HfNb₃CN₂ in Imm2
functional: mBEEF
remark: doubtful: it includes the strain energy of another functional's geometry
heat of formation: -1.03 eV/atom

ZrO₂ in Pca2₁, +1.5% biaxial strain parallel to (010)
functional: MS1
remark: doubtful
effective mass of electrons: 1.31 mₑ

Sc₄IrAg₂Zn in R3̄m
functional: BEEF-vdW
volume per atom: 19.2 Å^3/atom

C₁₀H₆F₆N₂O₂ in P1̄, 6 GPa
functional: r²SCAN+D4
remark: doubtful: the cell isn't fully relaxed
volume per atom: 8.1 Å^3/atom
lab value: C10H6F6N2O2 (P-1) at ambient pressure: volume 10.64 Å³/atom (294 K, diffraction)

ZrAgGe₂ in P4/nmm
functional: PET-MAD-S 1.6 (machine-learned potential)
softest optical mode frequency at q = 0 (negative if unstable): 52.96 cm^-1

C₃H₉Br₂IS in C2/c, 4 GPa
functional: PET-MAD-S 1.6 (machine-learned potential)
volume per atom: 12.0 Å^3/atom
lab value: C3H9Br2IS (C2/c) at ambient pressure: volume 15.46 Å³/atom (293 K, diffraction)

AgAlGeS4 in C2
functional: r2SCAN
calculated bandgap: 1.78 eV

Ba₂ZnSeO₆ in Fm3̄m, +2.4% axial strain in the [001] direction
functional: r2SCAN
remark: doubtful
minimum distance from O to its nearest neighbors: 1.830 Å

Ru3Pd3Al5Sn in Cmm2, -1% biaxial strain in the (001) plane
functional: r2SCAN
first-shell Al bond distance (max.): 3.251 Å
strain along the (001) plane normal: 0.917 %

NaScAg₂Cl₆ in R3, 6 GPa
functional: PBEsol
remark: doubtful
hole conductivity effective mass (directional harmonic mean): 2.489 mₑ

MnFe₃PtNi₃ in Cm
functional: HSE06
remark: not the ground state; doubtful: it includes the strain energy of another functional's geometry
heat of formation: -0.10 eV/atom

Mn₃Co₅Pt₂ in P3m1
functional: MS-B86bl
spin polarisation in the vicinity of the Fermi level: 3.30 %